| Compound | Space group | System | expt. | Functional | Remark | Result |
|---|---|---|---|---|---|---|
| RuNi7Si4 | P-3m1 | - | - | PET-OMat-S (machine-learned potential) | - | mean atomic volume 11.2 Å³/atom |
| Al | Fm-3m | - | bulk modulus = 75.2 GPa | DFT-LDA | - | incompressibility 84 GPa |
| Rb2YAuCl6 | Fm-3m | - | - | PET-MAD-S 1.6 (machine-learned potential) | - | mean atomic volume 30.5 Å³/atom |
| RuPdZn2 | Pmm2 | (010) plane strained biaxially by -0.5% | - | PET-MAD-S 1.6 (machine-learned potential) | - | mean atomic volume 13.8 Å³/atom |
| 1T-SnSSe | - | pressurized to 0.5 GPa | - | PBE+D3(BJ) | - | mean atomic volume 23.6 Å³/atom |
| YReMn11 | Imm2 | - | - | GGA-PBE | - | mean atomic volume 12.7 Å³/atom |
| LiLaPbP2 | Pmmm | +0.75% uniaxial strain parallel to [100] | - | GGA-PBE | - | near-Fermi-level density of states (DOS, window half-width ≈ 0.2 eV) 0.299 states/eV per atom; energy relative to the unstrained structure 0.376 meV atom⁻¹; longitudinal stress in uniaxial tension (+) or compression (−) 0.723 GPa |
| ordered CdS0.5Se0.5 | P3m1 | (0001) plane strained biaxially by +2.25% | - | PBE+D4 | without LO-TO splitting | highest-frequency Γ mode without LO–TO splitting 253 cm^-1 |
| Zn2TiGeO6 | R3 | - | - | GGA-PBE | - | mean atomic volume 10.2 Å³/atom |
| Sr3SiS | P3m1 | pressurized to 2 GPa | - | GGA-PBEsol | - | calculated minimum vertical band gap 0.472 eV |
| ordered Ge1.5Si1.5N4 | R3 | - | - | r²SCAN | - | average electron effective mass 0.35 mₑ |
| TlI-type SnS | - | - | SnS (orthorhombic, Pnma): density = 5.08 g/cm³ | rev-vdW-DF2 | - | cell parameter a 4.085 Å; b-axis length 11.51 Å; cell parameter along the c axis 4.100 Å; ρ_calc 5.194 g cm⁻³; nearest-neighbor distance averaged over all atoms 2.604 Å |
| HgMgS2 | P3m1 | - | - | GGA-PBE | - | average electron effective mass 0.12 mₑ |
| CaLa2Zr | P-3m1 | - | - | r²SCAN | - | near-Fermi-level density of states (DOS, window half-width ≈ 0.2 eV) 1.173 states/eV per atom; Fermi-surface average of vF 2.873 10⁵ m/s |
| MgO | - | atomically thin sheet | - | GGA-PBE | - | conduction band minimum below the vacuum level 1.99 eV |
| SnGeSi2O8 | Cmm2 | +1.2% uniaxial strain along [100] | - | HSE06@PBE | - | calculated band gap 4.30 eV |
| In2AlP2Sb | I-4m2 | (001) plane strained biaxially by +1.5% | - | DFT-LDA | - | mean atomic volume 26.2 Å³/atom |
| tetragonal SrZrO3 | - | -3% uniaxial strain parallel to [110] | - | MACE-MPA-0 (machine-learned potential) | - | energy relative to the unstrained structure 9.528 meV atom⁻¹; longitudinal stress in uniaxial tension (+) or compression (−) -7.161 GPa |
| ZnF2 | Pbcn | - | - | revPBE | - | energy difference ΔE vs. the rutile-type polymorph 8.57 meV atom⁻¹ |
| AlGaP2 | P-4m2 | - | - | GFN1-xTB (tight binding) | - | mean atomic volume 21.9 Å³/atom |
| tetragonal PbTiO3 | - | +1.6% uniaxial strain parallel to [001] | unstrained PbTiO3 (P4mm): volume = 12.68 Å³/atom (298 K, diffraction) | PET-OMat-S (machine-learned potential) | - | mean atomic volume 14.2 Å³/atom |
| Cu2ScGaO4 | P-3m1 | - | - | PBE+U | - | average electron effective mass 0.41 mₑ |
| ordered GeS0.5Se0.5 | R-3m | pressurized to 2 GPa | - | GGA-PBE | - | lowest ω_opt(Γ) (< 0 if imaginary) -87.93 cm^-1 |
| PbZnS2 | R3m | - | - | vdW-DF-cx | - | mean atomic volume 26.3 Å³/atom |